Within LDA, Al6Ga2Co (001) in Immm (12.4-Å-thick slab) (remark: doubtful: the k-mesh, or the interpolation on it, may be too coarse) is found to have a work function of 4.6 eV.

Within r2SCAN+D3(BJ)-ATM, Al3MoNb12 in Pmmm is found to have a density of states within about 0.4 eV of the Fermi level of 0.934 states/eV per atom.

A neutral Pt-on-Rh antisite in RhPtSi in F-43m (48-atom cell) was studied in HSE, where its density of states within about 0.4 eV of the Fermi level equals 0.240 states/eV per atom.

Within GGA-PBEsol, Cd3ZnO8 in R-3 is found to have a static dielectric constant of 11.

Within r2SCAN+rVV10, a lead-for-bismuth substitution (site 2 of 3) in Bi4Mg2SrBa in I4mm (1 out of 20) is found to have a calculated gap between filled and empty levels of 0.000 eV.

Within HSE, PuK2Cl6 (110) in C2/m (5.9-Å-thick slab) is found to have a largest spin moment on one atom of 4.246 μB.

ZnMgO2 in Pmc21 was studied in WC, where its calculated smallest direct gap equals 2.039 eV. Experimentally, ZnMgO2 (alloy, P63mc) has a band gap of 4.5 eV (film).

MoWTe4 in Cmm2 was studied in r2SCAN+rVV10 (remark: doubtful), where its hole mass (harmonic mean over directions) equals 1.460 m_e.

A silver-for-palladium substitution (4-fold site) in Al2Pd2La in P4/nmm (1 out of 16) was studied in mBEEF, where its density of states within about 0.4 eV of the Fermi level equals 0.692 states/eV per atom.

Within r²SCAN, Ga7N3SbAs3 in R3 is found to have an energy of mixing from Ga7N3As4 and Ga7N3Sb4 in the R3 structure of 16.24 meV/atom.

Within GGA-PBEsol, BeMg3Te4 in P-43m is found to have an electron effective mass of 0.18 electron masses.

NbTi2C (110) in C2/m (10.3-Å-thick slab) was studied in r²SCAN, where its work function equals 3.3 eV.

Within HSE, AlNbO4 in I41md is found to have a lattice constant a of 6.457 Å, a lattice constant c of 5.894 Å, a density of 4.970 g/cm³, a mean distance to the nearest neighbour of 1.888 Å and a shortest distance between two atoms of 1.874 Å.

Bi2InS4I in C2/m was studied in HSE, where its calculated widest gap near the Fermi level equals 2.035 eV and its calculated gap between filled and empty levels equals 2.035 eV.

A nitrogen-for-carbon substitution in AuTi3C in Cmcm (1 out of 6) was studied in GGA-PBEsol, where its density of states within about 0.4 eV of the Fermi level equals 0.768 states/eV per atom.

A boron-for-carbon substitution in HfSiC2 in P-4m2 (1 out of 16) was studied in r2SCAN+rVV10, where its net spin moment of the cell equals 0.967 μB and its largest spin moment on one atom equals 0.301 μB.